Simulation summary

[PBEsol+U] CeSeCl (P4/nmm): average DOS within approximately ±0.4 eV of the Fermi level = 0.925 states/eV per atom, spin polarization near the Fermi level = 98.31 %, max. atomic spin moment m_s = 0.965 μ_B
[r2SCAN] RuInSn (P4/mbm), 1/1 SL: average DOS within approximately ±0.4 eV of the Fermi level = 0.518 states/eV per atom
[PBEsol] MnVRh2 (P4/mmm), 3/3 SL (remark: not the ground state): volume per atom = 13 Å^3/atom
[MACE-MPA-0 (machine-learned potential)] GdLuO3 (P3m1), 1/1 SL: bulk modulus K = 152 GPa
[PBEsol] Na2Sr2ZnHgBi2 (P-4m2), 2/2 SL: enthalpy of formation = -0.5 eV atom⁻¹
[r2SCAN] LaCN2Br (P2_1/m): electron band mass = 1.97 m₀
[LDA] tetragonal scheelite bismuth orthovanadate (remark: doubtful: it includes the strain energy of another functional's geometry): enthalpy of formation = -2.3 eV atom⁻¹
[r2SCAN] Mg2TiGeO6 (Amm2), 2/2 SL: direction-averaged hole mass m_h (harmonic mean) = 0.984 m₀
[PET-OMat-S (machine-learned potential)] LaAuCuGa2 (P4/nmm): enthalpy of formation = -0.6 eV atom⁻¹
[r2SCAN] ZrTi2NiSi4 (Pm): enthalpy of formation = -0.6 eV atom⁻¹
[r2SCAN] MoCr5Al2 (P-4m2): average DOS within approximately ±0.4 eV of the Fermi level = 0.628 states/eV per atom
[evGW0@r²SCAN] Al2SeSBrCl (Pm), 2/2 SL: median photon energy hν for optical transitions = 9.733 eV
[HSEsol] Ti2Co2SiGe (P21/m), 2 + 2 superlattice: calculated bandgap energy = 0.0 eV
[r2SCAN] zinc selenogallate (P-42m): volume per atom = 24 Å^3/atom
[PBEsol] CoNiInSb (Pmn2_1): enthalpy of formation = -0.1 eV atom⁻¹
[r2SCAN] MnCo2Ge (Fm-3m): volume per atom = 12 Å^3/atom
[PET-MAD-S 1.6 (machine-learned potential)] TiWRu6Al4 (Pmmm), 1 + 1 superlattice: bulk modulus K = 204 GPa
[PBEsol] FeCo4Pt (Amm2): a-axis length = 3.581 Å, unit cell dimension b = 3.566 Å, c-axis length = 10.72 Å, ρ_calc = 11.81 g cm⁻³, mean nearest-neighbour distance = 2.480 Å, mean separation ⟨d⟩ between cobalt and its 12 closest neighbors = 2.522 Å
[EV93] CuAgC4N6 (Amm2), 2/2 SL: average electronic part of the relative permittivity = 3.505, long-wavelength refractive index n_∞ averaged over polarisation directions = 1.872
[r2SCAN] Sr2AlInBi4 (Pmma), 2/2 SL: ρ_calc = 7.829 g cm⁻³, mean nearest-neighbour distance = 3.432 Å, a-axis length = 7.060 Å, unit cell dimension b = 4.819 Å, c-axis length = 14.38 Å, mean separation ⟨d⟩ between indium and its 12 closest neighbors = 3.567 Å
[PET-OMat-S (machine-learned potential)] TaMnO2F4 (P4/mmm), 1/1 SL: single-crystal elastic constant C44 = 33.05 GPa, Poisson's ratio (Hill) = 0.292, longitudinal sound speed in the polycrystalline material = 6.400 km/s, transverse elastic wave velocity in the polycrystal = 3.467 km/s, elastic Debye temperature θ_D = 462.7 K
[WC] rocksalt indium monophosphide: average DOS within approximately ±0.4 eV of the Fermi level = 0.498 states/eV per atom
[vdW-DF-cx] BaCaAu6Ga2 (P4mm), 1/1 SL: average DOS within approximately ±0.4 eV of the Fermi level = 0.417 states/eV per atom
[PBEsol] CrFeCoRu (Pmm2), 2/2 SL (remark: doubtful): magnetic moment per atom = 0.0 μB per atom
[HSE06] KZrO3 (C2/m): mean separation ⟨d⟩ between zirconium and its 6 closest neighbors = 2.112 Å
[GAM] Al2B2N3Sb (R3m): calculated bandgap energy = 0.0 eV
[MGGAC] MgAu3 (Pmmn): average DOS within approximately ±0.4 eV of the Fermi level = 0.276 states/eV per atom
[PBEsol] Ba2MgCu3Sb4 (P-4m2): volume per atom = 24 Å^3/atom
[r2SCAN] Ta6FeRu (Amm2), 1/1 SL: ρ_calc = 15.77 g cm⁻³, mean nearest-neighbour distance = 2.746 Å, a-axis length = 4.518 Å, unit cell dimension b = 6.429 Å, c-axis length = 9.013 Å, mean separation ⟨d⟩ between ruthenium and its 8 closest neighbors = 2.763 Å
[rev-vdW-DF2] silver tetrafluoroaurate (Pmmn), 2/2 SL: volume per atom = 15 Å^3/atom; vs expt.: AgAuF4 (I4/mcm): volume = 15.12 Å³/atom (diffraction)
[PBEsol] MnRuP4 (P2/m): enthalpy of formation = -0.6 eV atom⁻¹
[SCAN] HfRhPdAg (Pmmm): volume per atom = 16 Å^3/atom